[SevenNet-0 (machine-learned potential)] AuCoCuPt in No. 25 (remark: without LO-TO splitting): maximum zone-center phonon frequency (no LO-TO splitting) = 169 1/cm
[PBE] SrHf3O6 in R3m: computed band gap E_g = 0.00 eV
[WC] zinc-blende AlP in F-43m: average volume per atom = 20.5 Å^3/atom
[PBEsol] CdLa, film with its surfaces parallel to the (110) planes, ~11 Å thick: a = 3.863 angstrom, b = 5.463 angstrom, mean NN distance = 3.269 angstrom, vertical distance between the top and bottom atoms = 8.381 angstrom
[PBE] NiPtV in No. 44: DOS within ~0.2 eV of E_F = 0.836 states/eV per atom, average v_F = 3.473 10⁵ m/s
[revPBE] Al2As3Ga, film with its surfaces parallel to the (100) planes, film thickness ~8 Å, {110}-oriented with respect to the parent cubic axes, Sb in place of the outermost As: conduction band minimum below the vacuum level = 3.93 eV
[rev-vdW-DF2] 2H-molybdenum(IV) telluride in No. 194, two-dimensional crystal, 2-layer: conduction band minimum below the vacuum level = 4.08 eV [measured: MoTe2 (P63/mmc): electron affinity = 4.14 eV (film, 5.6 nm, UPS valence edge combined with the Tauc gap)]
[LDA] ordered Ge1.5Si1.5N4 in No. 5 (remark: doubtful: it includes the strain energy of another functional's geometry): formation enthalpy = -0.89 eV/atom
[PBEsol] CGe2Si3 in No. 44, Ga atom occupying a Si lattice site (GaSi) (next to 2 C), doped with 16.7% gallium, biaxially strained by +1.6% in the ordered crystal's own (001) plane: a = 3.657 angstrom, b = 11.12 angstrom, c = 5.196 angstrom, ⟨d⟩ from the doped site to its 2 NNs = 2.234 angstrom, volumetric strain based on volume per atom = 1.993 %
[revPBE+D3(BJ)] InGaAsSb in Pmm2: highest Γ-point phonon frequency of the simulation cell = 243.4 1/cm, E_mix (ref. In2AsSb and Ga2AsSb, both P-4m2) = 16.64 meV atom⁻¹
[rev-vdW-DF2] (100)-oriented CGe2Pb2Sn surface in No. 119, thickness t = 4.2 Å (remark: doubtful): DOS within ~0.2 eV of E_F = 0.084 states/eV per atom
[PBEsol] (001)-oriented Cu2NbTi surface in No. 10, thickness t = 8.8 Å: vacuum work function = 4.53 eV
[PBE] Cd2Hg2SSe3 in No. 6: formation enthalpy = -0.43 eV/atom
[AM05] CoAuCuIn in F-43m, (110) surface, 6.4 Å film (remark: doubtful): net spin moment = 0.32 μ_B/atom
[PET-OMat-S (machine-learned potential)] Ga3P2As in I-4m2, (100) surface, 5.8 Å film: surface energy σ = 0.70 J/m²
[LDA] GeSi3Ti2Zr2 in No. 1: DOS within ~0.4 eV of E_F = 0.407 states/eV per atom